With LDA, we obtain for the (100) surface of argutite (GeO2) (4.4-Å-thick slab) an average nearest-neighbor distance of 1.818 Å, a slab thickness d between the centres of the outermost atoms of 4.070 Å and a minimum interatomic distance of 1.815 Å.
Calculations on Re2CrMoO12 (I4/mmm, #139) with PBEsol yield a volume per atom of 12.8 A^3/atom.
With HSE03, we obtain for a free-standing 2D crystal of Sc2F3Br3 a computed widest band gap in the vicinity of the Fermi level of 4.219 eV and a computed E_gap (HOMO-LUMO) of 4.219 eV.
Calculations on cubic CuSe2 with LDA yield a density of states N(E) averaged over approximately E_F ± 0.4 eV of 0.564 states/eV per atom.
Calculations on neutral interstitial Li (Li_i) in Al3BN4 (P-42m, #111) ((001) biaxial strain ε = +2.4%, 32-atom cell, relative to the pure elements) with r2SCAN (remark: doubtful: it includes the strain energy of another functional's geometry) yield a defect formation enthalpy ΔH_f of 1.44 eV.
With r2SCAN, we obtain for W substituting for Hf (6-fold site) in Hf2Zr2N3 (R3m) (1 in 8) (remark: doubtful) a density of states N(E) averaged over approximately E_F ± 0.4 eV of 0.461 states/eV per atom.
With PBE, we obtain for the (0001) surface of SnO2 (P3221) (6.3 Å film) a conduction band minimum below the vacuum level of 6.34 eV. In experiments on SnO2 (P42/mnm), the electron affinity is 4.8 eV.
With r2SCAN, we obtain for GdRuPdSi2 (I-4m2) a density of states N(E) averaged over approximately E_F ± 0.2 eV of 0.410 states/eV per atom, a spin polarization P close to the Fermi level of -0.16 % and a largest local spin magnetic moment μ_spin of 7.095 μ_B.
Calculations on Si3C (R3m, #160) with PET-MAD-S 1.6 (machine-learned potential) yield a volume per atom of 14.6 A^3/atom.
Calculations on Ga4Te3S (Cm, #8) with MACE-MPA-0+D3(BJ) (machine-learned potential) yield a bulk elastic modulus of 31 GPa.
Calculations on a cubic InN(110) slab (7.1-Å-thick slab) with revTPSS yield an E_vac − E_VBM of 5.23 eV.
Calculations on Sc at the Ti position (Sc_Ti) in TiVFe2 (P4/mmm, #123) (25% Sc-doped, under +1% (001) epitaxial strain) with PBE yield a total spin magnetic moment of the cell of 2.087 μ_B and a largest local spin magnetic moment μ_spin of 0.465 μ_B.
With LDA, we obtain for a vacancy-ordered double perovskite Rb2SnBr6(111) slab (Fm-3m, #225) (6.4-Å-thick slab) a γ_surf of 0.16 J m-2.
Calculations on GeSe2O6 (P21/c, #14) with GLLB-SC yield a computed VBM–CBM gap of 6.43 eV. As measured, it has a band gap of 5.27 eV (powder, optical diffuse reflectance).
With LDA, we obtain for a neutral Ge vacancy (V_Ge) (site 6 of 9) in Ge3Si (P3m1, #156) (supercell size: 48 atoms) a largest local spin magnetic moment μ_spin of 0.000 μ_B.
With revTPSS, we obtain for ZrTiN2 (R-3m) a density of states N(E) averaged over approximately E_F ± 0.4 eV of 0.370 states/eV per atom.
With PBE+D3(BJ), we obtain for F at the O position (F_O) in PbSiO3 (Pm-3m, #221) (on 1 of 24 sublattice sites) (remark: doubtful: it includes the strain energy of another functional's geometry) a substitutional energy of 0.71 eV.
With vdW-DF2, we obtain for S at the N position (S_N) (site 4 of 4) in ScAl5N6 (R3, #146) (on 1 of 12 sublattice sites) (remark: doubtful: the moment doesn't fit the electron count, so bands are partly filled on this k-mesh) a total spin magnetic moment of the cell of 0.875 μ_B and a largest local spin magnetic moment μ_spin of 0.305 μ_B.
With r2SCAN, we obtain for a wurtzite ZnSe(11-20) slab (8.0-Å-thick slab) a conduction band minimum below the vacuum level of 3.45 eV. Experimentally, ZnSe (F-43m) has an electron affinity of 4.09 eV (300 K).
Calculations on a LaAu(110) slab (Pm-3m, #221) (21.0-Å-thick slab) with PBEsol yield an E_vac − E_F of 2.88 eV.
Calculations on a FeB(001) slab (Pnma, #62) (7.9-Å-thick slab) with PBE yield a net spin moment of 0.82 μB/atom.
With r2SCAN, we obtain for MnSO4 (Cmcm, #63) an E_form of -1.78 eV per atom. When it is measured, the formation enthalpy is -1065.3 kJ/mol (298 K).
Calculations on a hcp Cd(10-11) slab (9.5-Å-thick slab) with LDA (remark: doubtful: the cells may differ in a second way, such as a distortion that only some of them made, so their differences needn't come from the stated change) yield an E_vac − E_F of 4.33 eV. When Cd (P63/mmc) is measured, the work function is 4.1 eV (average value).
Calculations on a TiRh(11-20) slab (P-6m2, #187) (5.7-Å-thick slab) with PBE yield a density of states N(E) averaged over approximately E_F ± 0.2 eV of 1.055 states/eV per atom.
Calculations on a neutral Mo vacancy (site 2 of 2) in CaPbMo2O8 (I-4) (24-atom cell) with r2SCAN yield an average outward breathing displacement of the defect's nearest neighbours of 0.484 Å and a maximum host-atom displacement Δr_max of 0.711 Å.
With rev-vdW-DF2, we obtain for ZrSi2 (Fddd) (remark: doubtful: it includes the strain energy of another functional's geometry) an E_form of -0.57 eV per atom. Experiment gives ZrSi2 (C49, Cmcm) a formation enthalpy of -159 kJ/mol (298 K).
With MACE-MPA-0 (machine-learned potential), we obtain for Ti3Co2NiGeSi2 (Pm, #6) an isotropic shear modulus μ (Hill approximation) of 78.09 GPa, an E_VRH of 204.9 GPa, a frequency of the highest optical mode at Γ in the computed cell of 407.6 cm^-1 and a mixing enthalpy with respect to P-6 Ti3Co3GeSi2 and P-6 Ti3Ni3GeSi2 of -3.935 meV atom⁻¹.
With PBE+D3, we obtain for a neutral Ba-on-K antisite (next to 3 Ba, 7 K and 4 Rb) in Rb2K3Ba3 (Pmma) (32-atom cell, from the pure elements) (remark: doubtful: it includes the strain energy of another functional's geometry) a defect formation enthalpy ΔH_f of 0.16 eV.
With LDA+U, we obtain for Zr2TiSnO8 (I-4m2, #119) a volume per atom of 12.5 A^3/atom.
Calculations on the (11-20) surface of Li2TaNbO6 (R-3) (7.7 Å film) with vdW-DF-C09 yield an E_vac − E_VBM of 6.81 eV.
Calculations on cotunnite-type ZrO2 (Pnma, #62) with PBE0@PBE yield a computed lowest direct bandgap of 5.434 eV. Experimentally, ZrO2 (monoclinic, P21/c) has a smallest direct gap of 5.3 eV (electron energy loss spectroscopy).
With LDA, we obtain for sillimanite (Al2SiO5) (remark: doubtful: it includes the strain energy of another functional's geometry) an E_form of -3.29 eV per atom. Measurements on it find a formation enthalpy of -2587.8 kJ/mol (sillimanite, 298 K, adjusted within uncertainties for consistency among polymorphs, calorimetry and phase equilibria).